Computed values

orthorhombic Y3VO6 (Cmc21), (110) slab, slab: large / the study of adsorption in HSE06+D4 (starting from r²SCAN's structures) / adsorption energy of OH by HSE06+D4: -1.92 eV
ScWSi (Pnma) / DFT (r2SCAN) / surface energy of the lowest termination of the easiest face: 1.69 J/m²
Nd2Te5 (Cmcm) / r²SCAN+rVV10 / density: 7.08 g/cm³ / energy above competing phases: 1 meV/atom / states at Fermi level: 0.16 per eV per atom
rhombohedral Mn3CoSi4 (R3), j: 0.95, double counting: fixed, kelvin: 600 / r²SCAN+DMFT at 600 K with J = 0.95 eV and a fixed double counting / magnetic ions' share of the states at the poorer edge of the gap by DMFT, taken as 0 if there is no gap or a wide band sets it: 0.00 %
cubic LaInO3 / DFT (r2SCAN) / shear modulus: 75 GPa / Young's modulus: 196 GPa
monoclinic HgTeSe2 (P21/c), (001) slab / r²SCAN+rVV10 / surface energy: 0.26 J/m²
orthorhombic Ba2In2O5 / a fit to the RPA's screening (on r²SCAN's bands) / inverse range of the screening: 1.34 Å⁻¹
tetragonal Hg3ZnS4 (I-42m), start: HSE06 / G₀W₀@HSE06 / least direct gap by G0W0 from HSE06: 1.30 eV / excess of the least direct gap over the band gap by G0W0 from HSE06: 0.00 eV
orthorhombic YAl (Cmcm) / revTPSS / formation energy: -0.43 eV per atom
TaMo2 (I4/mmm), (103) surface / DFT (r2SCAN) / work function: 4.56 eV
orthorhombic CsI5 (Cmcm), (111) slab / r²SCAN+rVV10 / surface energy: 0.15 J/m²
orthorhombic Zr2Au3Al4 (Cmce) / DFT (r2SCAN) / density: 9.26 g/cm³ / energy above competing phases: 3 meV/atom / cohesive energy: 4.61 eV/atom / states at Fermi level: 0.29 per eV per atom
LaMgIn5 (P4/mmm) / DFT (r2SCAN) / calculated band gap: 0.00 eV
orthorhombic SrPtIn4 (Cmcm) / r²SCAN+rVV10 / magnetic moment: 0.00 μB per atom
Co7InN2 (Fm-3m) / DFT (r2SCAN) / volume: 10.7 Å³ per atom
rhombohedral Na3Ag3W2O6F6 (R-3) / G0W0 with the Bethe-Salpeter equation (from r²SCAN) / energy of the lowest direct exciton by G0W0 and the Bethe-Salpeter equation: 3.37 eV / calculated binding energy of the exciton that the optical gap counts: 1.20 eV
triclinic Tl2GeSe3 (P-1) / r²SCAN+rVV10 / energy of the cheapest swap of two unlike atoms: 1.49 eV
tetragonal Al2GeS (I-42d) / DFT (r2SCAN) / magnetic moment: 0.00 μB per atom
Ba3Ge5 (Cmcm), (111) surface / DFT (r2SCAN) (remark: on (111), with the saddle 0.49 eV below the gas) / barrier to splitting gaseous CO2 in r2SCAN: 0.00 eV
monoclinic V15WP64 (C2) / DFT (r2SCAN) / bulk modulus: 88 GPa
alpha-CsReO4 (I41/amd), (112) surface / DFT (r2SCAN) / ionization energy: 7.88 eV
monoclinic Sr2Ru3O10 (C2/m) / r²SCAN+rVV10 / shear modulus: 29 GPa / Young's modulus: 76 GPa
orthorhombic Co2N (Pnnm) / DFT (r2SCAN) / volume: 9.2 Å³ per atom; vs experiment: volume = 9.52 Å³/atom (diffraction)
tetragonal Fe2Co2Al (I4/mmm), (107) slab / DFT (r2SCAN) / surface energy: 2.82 J/m²
MgZn4Se5 (P3m1) / r²SCAN+rVV10 / magnetic moment: 0.00 μB per atom
tetragonal Zn2SnGeP4 (I-4) / hybrid DFT (HSE06) / calculated least direct gap: 2.01 eV / calculated band gap with spin-orbit coupling: 1.85 eV
CrB-type TaB, (111) slab / DFT (r2SCAN) (remark: on (111), with the saddle 0.64 eV below the gas) / barrier to splitting gaseous H2O in r2SCAN: 0.00 eV
cubic GeSi7 (P-43m) / r²SCAN+rVV10 / shear modulus: 67 GPa / Young's modulus: 163 GPa
tetragonal ZnGa2SiSb4 (I-42m) / r²SCAN+rVV10 / volume: 27.8 Å³ per atom
trigonal TlFeMo2O8 (P-3) / r²SCAN+U+rVV10 / bulk modulus: 21 GPa
AgInSeS (I212121), (110) surface / DFT (r2SCAN) / surface energy: 0.40 J/m²
simple cubic Sb, (100) slab / r²SCAN+rVV10 / surface energy: 0.50 J/m²